| Crystal | Space group | Case | Functional | Remark | Result | measured |
|---|---|---|---|---|---|---|
| Ge3Sn8C | P3m1 | -3% biaxial strain in the (0001) plane | r2SCAN | - | average volume per atom 28 Å^3/atom | - |
| YCrO₃ | Pnma | - | vdW-DF | not the ground state; doubtful: the result may have an error that comes from the set-up or the analysis | me* 1.95 m_0 | - |
| CuSbF6 | P3m1 | - | r2SCAN+D3(BJ) | - | DOS near EF (about ±0.4 eV) 0.162 states/eV per atom; spin polarisation near the Fermi level -90.64 %; largest atomic spin magnetic moment 0.713 Bohr magnetons | - |
| β-PbO₂ | P4₂/mnm | +1% biaxial strain in the (001) plane | WC | - | average volume per atom 14 Å^3/atom | unstrained PbO2 (P42/mnm): volume = 13.87 Å³/atom (diffraction) |
| PbLa₂Se₃ | P3̄m1 | - | SevenNet-0 (machine-learned potential) | - | average volume per atom 30 Å^3/atom | - |
| VSnS₃Se | Ima2 | +2% biaxial strain in the (001) plane | PBEsol | - | net spin moment 0.1 μ_B/atom | - |
| NaMgAsO₄ | I4̄ | - | PBEsol | doubtful | hole effective mass mh* harmonically averaged over directions 5.954 m_0 | - |
| UOS | P4/nmm | - | PBEsol | - | lattice parameter a 3.740 angstrom; lattice constant c 6.619 angstrom; density ρ 10.26 g/cm^3; nearest-neighbor distance averaged over all atoms 2.486 angstrom | a = 3.841, c = 6.694 Å, density = 9.644 g/cm³ (tetragonal) |
| CClN | Pmmn | at 1.5 GPa | LAK | doubtful | hole effective mass mh* harmonically averaged over directions 3.541 m_0 | - |
| PrScSb | I4/mmm | - | PBEsol | - | ΔHf -0.8 eV atom⁻¹ | - |
| Ir₂AgZn₅ | I4/mmm | -1% uniaxial strain along [100] | MS0 | - | theoretical band gap 0.0 eV | - |
| K₅H₄Br | R3̄m | - | PET-MAD-S 1.6 (machine-learned potential) | - | C44 13.77 GPa; νH 0.196; speed of sound (longitudinal, polycrystalline) 3.955 km/s; transverse acoustic velocity vT in polycrystalline form 2.433 km/s; elastic-constant Debye temperature TD 272.3 K | - |
| Ni₂CuIn | Fm3̄m | - | PET-OMat-S (machine-learned potential) | - | lowest ω_opt(Γ) (< 0 if imaginary) 152.7 cm⁻¹ | - |
| CuCN | P6mm | -1.2% biaxial strain in the (11-20) plane | r2SCAN | - | theoretical lowest direct band-gap energy E_dir 1.764 eV | - |
| Ga₅InP₄Sb₂ | Pmm2 | - | LDA | doubtful: it includes the strain energy of another functional's geometry | ΔHf -0.2 eV atom⁻¹ | - |
| brownmillerite-type Sr₂In₂O₅ | - | -1.5% uniaxial strain along [010] | r2SCAN | doubtful | hole effective mass mh* harmonically averaged over directions 0.728 m_0 | - |
| W2Co3Ni3 | R32 | - | MACE-MPA-0 (machine-learned potential) | - | bulk modulus B0 273 GPa | - |
| bcc Rb | - | - | PBEsol | - | DOS near EF (about ±0.2 eV) 0.891 states/eV per atom; mean Fermi speed 7.336 10⁵ m/s; G_Hill 0.95 GPa; polycrystalline Young's modulus (Hill) 2.57 GPa; C11 3.36 GPa; C12 2.82 GPa | shear modulus = 0.91 GPa (bcc, 298 K), Young's modulus = 2.35 GPa (bcc, 298 K), C11 = 3.42 GPa (6 K), C12 = 2.5 GPa (cubic, single crystal, 170 K) |
| U₂OsC₂ | I4/mmm | +3.6% biaxial strain in the (001) plane, other dimensions held | PBEsol | - | nearest-neighbor distance averaged over all atoms 2.169 angstrom; shortest center-to-vertex distance in the C coordination polyhedron 2.103 angstrom; largest C–ligand distance in the first coordination shell 2.518 angstrom | - |
| CaCrF₆ | Fm3̄m | on the lattice of CaTiF6 | r2SCAN | - | net spin moment 0.2 μ_B/atom | - |
| WMoS3Te | - | sheet, +1.6% biaxial strain in its plane | r2SCAN | - | nearest-neighbor distance averaged over all atoms 2.467 angstrom; z_max − z_min of the atomic positions 3.452 angstrom; shortest center-to-vertex distance in the S coordination polyhedron 2.406 angstrom; largest S–ligand distance in the first coordination shell 2.442 angstrom | - |
| SrLaCu2Ge12 | I4/mmm | -0.5% biaxial strain in the (100) plane | PBEsol | - | DOS near EF (about ±0.4 eV) 0.446 states/eV per atom; energy difference ΔE with respect to the unstrained lattice -0.437 meV per atom; avg. in-plane stress (+ = tension) 0.427 GPa | - |
| AgGaO2 | Pna21 | +3.6% shear strain between [001] and [010] | r2SCAN | - | theoretical lowest direct band-gap energy E_dir 0.746 eV | unstrained AgGaO2 (Pna21): band gap = 2.19 eV (powder) |
| WSn₂S₆ | C2/m | - | HLE17 | - | DOS near EF (about ±0.2 eV) 0.537 states/eV per atom | - |